When WC-type molybdenum phosphide (under 2.5 GPa pressure) is calculated with rSCAN, the atomic volume is 14 Å3/atom. As measured, MoP (P-6m2) at ambient pressure has a volume of 14.35 Å³/atom (diffraction). We ran PBE+D3(BJ) on In3GaSe4 (P3m1) and found that its wavenumber of the lowest-lying optical phonon at the Brillouin zone centre (negative if imaginary) is 18.56 cm⁻¹. When Fe<sub>2</sub>CoNi (P4/mmm, no. 123) is calculated with MACE-MPA-0 (machine-learned potential), the E<sub>f</sub> is 0.0 eV atom⁻¹. When GaIn<sub>5</sub>N<sub>6</sub> (P3m1, no. 156) is calculated with DFT (PBEsol), the atomic volume is 15 Å3/atom. We ran DFT (PBE) on CoPt<sub>3</sub>Ge<sub>2</sub>Si<sub>2</sub> (Pm, no. 6) (keeping the CoNi<sub>3</sub>Ge<sub>2</sub>Si<sub>2</sub> lattice) and found that its density of states N(E) averaged over approximately E<sub>F</sub> ± 0.2 eV is 0.235 states/eV per atom. When TaW (Cmme, no. 67) ((100) biaxial strain, ε = +0.5%) is calculated with DFT (PBEsol), the density of states N(E) averaged over approximately E<sub>F</sub> ± 0.2 eV is 0.708 states/eV per atom, the average Fermi velocity is 5.878 10⁵ m/s, the elastic strain energy is 0.889 meV/atom and the half-trace of the in-plane stress tensor (compression negative) is 1.868 GPa. We ran DFT-LDA on a 2D form of Bi<sub>3</sub>Sb<sub>3</sub>SeS<sub>2</sub>Te<sub>6</sub> and found that its theoretical lowest direct band-gap energy E<sub>dir</sub> is 0.898 eV. We ran PET-OMAD-S (machine-learned potential) on SiGe (I-4m2, no. 119) ((001) biaxial strain, ε<sub>∥</sub> = -2.4%, ε<sub>⊥</sub> = 0) and found that its elastic strain energy is 14.25 meV/atom and its half-trace of the in-plane stress tensor (compression negative) is -4.721 GPa. When Al4AsP3 (P-43m) is calculated with DFT (PBEsol), the E<sub>f</sub> is -0.5 eV atom⁻¹. When WMoSe<sub>4</sub> (C2/m, no. 12) (uniaxial strain ε = -1.5% along [010]) is calculated with GFN1-xTB (tight binding), the hole effective mass (harmonic mean over directions) is 1.173 m_0, the elastic strain energy is 2.096 meV/atom and the uniaxial stress σ (positive in tension) is -2.380 GPa. When SnGeSi<sub>2</sub>O<sub>8</sub> (C2/m, no. 12) is calculated with PET-MAD-S 1.6 (machine-learned potential), the atomic volume is 9 Å3/atom. We ran SevenNet-l3i5 (machine-learned potential) on NaZnAs (P4/nmm, no. 129) ((001) biaxial strain, ε = +1.5%) (remark: without LO-TO splitting) and found that its highest phonon wavenumber at q = 0 (without LO–TO splitting) is 178 cm⁻¹.